Computed values

* L21 Co2MnGe: vdW-DF2 E_f -0.08 eV/atom [measured: formation enthalpy -127 kJ/mol, or -0.328 eV per atom (give or take 0.031, at 298 K, by direct synthesis calorimetry)]